Simulation summary

rutile GeO2 (space group No. 136), (001)-oriented surface, slab thickness = 5.8 Å by PBEsol+D3(BJ) => computed band gap 2.43 eV [lab value: bulk GeO2 (rutile, P42/mnm): band gap 4.68 eV]
sulvanite-type Cu3S4Ta by r2SCAN+rVV10 => computed band gap 2.09 eV [lab value: band gap 2.83 eV (powder, optical spectroscopy)]